With PBE+SOC, we obtain for Al<sub>2</sub>GaSb<sub>3</sub> (P3m1) an average volume per atom of 30.1 Å³ per atom.

With DFT-PBE, we obtain for FeRuBi<sub>2</sub>O<sub>6</sub> (Cm) an average volume per atom of 13.5 Å³ per atom.

Calculations on Cr (Im-3m) (under 9 GPa pressure) with CHGNet 0.3.0 (machine-learned potential) yield an average volume per atom of 11.3 Å³ per atom. As measured, Cr (Im-3m) at ambient pressure has a volume of 11.99 Å³/atom (diffraction).

Calculations on TiBaTe<sub>2</sub>H<sub>2</sub> (Pmm2) (biaxial ε<sub>∥</sub> = +2.25%, (100) plane) with DFT-PBE yield an average volume per atom of 21.1 Å³ per atom.

Calculations on MgCdSn2O4 (P3m1) with DFT-PBE yield an average volume per atom of 18.0 Å³ per atom.

Calculations on CdZnSSe (P3m1) with PBE+D3(BJ) yield an average volume per atom of 23.8 Å³ per atom.

With DFT-r2SCAN, we obtain for NbAlPbLaO<sub>6</sub> (F-43m) (biaxial ε<sub>∥</sub> = -1.5%, (001) plane) an average volume per atom of 11.9 Å³ per atom.

With DFT-PBE, we obtain for ordered CoGe<sub>0.25</sub>Si<sub>0.75</sub> (R3) (under 1.5 GPa pressure) an average volume per atom of 11.2 Å³ per atom.

With DFT-PBE, we obtain for CoFeBaAs<sub>2</sub> (I-4m2) (biaxial ε<sub>∥</sub> = +2.4%, (100) plane) an average volume per atom of 20.5 Å³ per atom.

Calculations on fluorite-type CoSi2 (Fm-3m) (-1.5% biaxial strain in the (110) plane) with GFN1-xTB (tight binding) yield an average volume per atom of 13.5 Å³ per atom. Experiment gives unstrained CoSi2 (Fm-3m) a volume of 12.87 Å³/atom (diffraction).

Calculations on CdSnS<sub>2</sub> (P4/mmm) with PET-OMAD-S (machine-learned potential) yield an average volume per atom of 21.5 Å³ per atom.

With DFT-PBEsol, we obtain for Mo<sub>3</sub>Al (R-3m) an average volume per atom of 15.1 Å³ per atom.